[HSE06] ruthenium diboride (space group Pmmn), (100) in-plane biaxial strain of -1% (remark: without LO-TO splitting): highest zone-center phonon = 859 cm⁻¹
[r2SCAN] In4Al3As2Sb5 (space group R3m) (remark: without LO-TO splitting): highest zone-center phonon = 349 cm⁻¹
[HSE06] indium orthoniobate (space group P2/c) (remark: without LO-TO splitting): highest zone-center phonon = 825 cm⁻¹; vs experimental value: highest zone-centre phonon = 817 cm⁻¹ (powder, Raman spectroscopy)
[MACE-MPA-0+D3(BJ) (machine-learned potential)] bismuth thiochloride (space group P21/m) (remark: without LO-TO splitting): highest zone-center phonon = 279 cm⁻¹
[PBEsol] ordered Ca0.25Ba0.75 (space group Fm-3m) (remark: without LO-TO splitting): highest zone-center phonon = 109 cm⁻¹
[r2SCAN] ordered In0.125Ga0.375Al0.5As (space group R3m) (remark: without LO-TO splitting): highest zone-center phonon = 387 cm⁻¹
[HSE06] YZrCu2Al2 (space group P-6m2), same cell size and shape as YZrCu2Ga2 (remark: without LO-TO splitting): highest zone-center phonon = 332 cm⁻¹
[r2SCAN+D3(BJ)-ATM] ordered Ga0.5Al0.5P (space group Pmm2) (remark: without LO-TO splitting): highest zone-center phonon = 462 cm⁻¹
[PBEsol] Si5Se7 (space group C2/m) (remark: without LO-TO splitting): highest zone-center phonon = 370 cm⁻¹
[PBEsol] TiNi2Pb (space group Fm-3m), same cell size and shape as TiNi2Sn (remark: without LO-TO splitting): highest zone-center phonon = 208 cm⁻¹
[rVV10] ordered Sn0.75Ge0.25S (space group Pm), same cell size and shape as Sn3GeSe4 (remark: without LO-TO splitting): highest zone-center phonon = 285 cm⁻¹
[PET-OMat-S (machine-learned potential)] In5N2PAs2 (space group R3m) (remark: without LO-TO splitting): highest zone-center phonon = 490 cm⁻¹
[PBEsol] GaAl3AsSb3 (space group R3m) (remark: without LO-TO splitting): highest zone-center phonon = 351 cm⁻¹
[PET-OMAD-S+D3(BJ) (machine-learned potential)] CuScS2 (space group I-42d), same cell size and shape as CuInS2 (remark: without LO-TO splitting): highest zone-center phonon = 360 cm⁻¹
[PBEsol] ScTi2N (space group Cmmm) (remark: without LO-TO splitting): highest zone-center phonon = 624 cm⁻¹
[HSE12s] Cu2In (space group C2/c), (010) in-plane biaxial strain of +2.4% (remark: without LO-TO splitting): highest zone-center phonon = 183 cm⁻¹
[PBEsol] Au3TaSSe3 (space group R3m) (remark: without LO-TO splitting): highest zone-center phonon = 362 cm⁻¹
[PBEsol] RuRhPtAl3 (space group Amm2), +1.5% biaxial strain in the (001) plane (remark: without LO-TO splitting): highest zone-center phonon = 350 cm⁻¹
[r2SCAN] RuRhZnSn (space group F-43m) (remark: without LO-TO splitting): highest zone-center phonon = 209 cm⁻¹
[SOGGA] In4N3As (space group P3m1), -1.2% axial strain in the [0001] direction (remark: doubtful: the k-mesh, or the interpolation on it, may be too coarse; without LO-TO splitting): highest zone-center phonon = 537 cm⁻¹
[PBEsol] HfAg5 (space group P4/mmm), -1% biaxial strain in the (001) plane (remark: without LO-TO splitting): highest zone-center phonon = 174 cm⁻¹
[r2SCAN] Cd2HgSSe2 (space group P3m1) (remark: without LO-TO splitting): highest zone-center phonon = 254 cm⁻¹
[PBEsol] Mg3S2Se (space group Immm) (remark: without LO-TO splitting): highest zone-center phonon = 282 cm⁻¹
[BEEF-vdW] Ir2PtNiAl2 (space group P4mm) (remark: without LO-TO splitting): highest zone-center phonon = 375 cm⁻¹
[HSE06] ZnAgCu (space group I4mm) (remark: without LO-TO splitting): highest zone-center phonon = 177 cm⁻¹
[PBEsol] MgScCuP2 (space group P3m1) (remark: without LO-TO splitting): highest zone-center phonon = 358 cm⁻¹
[PET-OMAD-S (machine-learned potential)] RuIr3 (space group Pmmm) (remark: without LO-TO splitting): highest zone-center phonon = 209 cm⁻¹
[PET-OMAD-S (machine-learned potential)] MgZr3N (space group Pmmm) (remark: without LO-TO splitting): highest zone-center phonon = 578 cm⁻¹
[r2SCAN+D3(BJ)-ATM] Cs2GeF2Cl4 (space group I4/mmm) (remark: without LO-TO splitting): highest zone-center phonon = 589 cm⁻¹
[r2SCAN] TaVTi4Ga2 (space group I4/mmm), same cell size and shape as TaVMn4Ga2 (remark: without LO-TO splitting): highest zone-center phonon = 346 cm⁻¹
[PBEsol] ordered Al0.25In0.75P0.5As0.25Sb0.25 (space group P1), +2% uniaxial deformation along [010], cell otherwise fixed (remark: without LO-TO splitting): highest zone-center phonon = 392 cm⁻¹
[r2SCAN] TiCo5 (space group Cmmm), same cell size and shape as TiIr5 (remark: doubtful; without LO-TO splitting): highest zone-center phonon = 199 cm⁻¹